Simulation summary

We ran PBE0 on NiSO4·H2O (C2/c) and found that its site-resolved spin magnetic moment of Ni is 1.75 μB.
When Ni3TeO6 (R3) is measured, the ordered moment is 1.93 μB (for Ni, 1.5 K, neutron powder diffraction). When Ni3TeO6 (R3) is calculated with PBE+D3 (remark: D3 may have made this false), the site-resolved spin magnetic moment of Ni is 1.49 μB.